DFT results

compound & symmetry & expt. & functional & volume [Å³/atom] \\
\hline
U2BN2 & #63 & - & r²SCAN & 12.9 \\
PdBe5 & #216 & - & r²SCAN & 8.9 \\
CuFe3O5F & Pc & - & r²SCAN & 10.1 \\
V2OCl6 & #12 & - & r2SCAN+U+rVV10 & 21.2 \\
Cs3FeF6 & #225 & - & r2SCAN+U & 21.3 \\
Mg5Cr2O7 & P3m1 & - & r2SCAN+U & 10.0 \\
RbCuCl4 & C2/c & - & r²SCAN & 27.2 \\
LaCuO3 & #204 & LaCuO3 (P4/mmm): volume = 11.59 Å³/atom (diffraction) & r²SCAN & 11.4 \\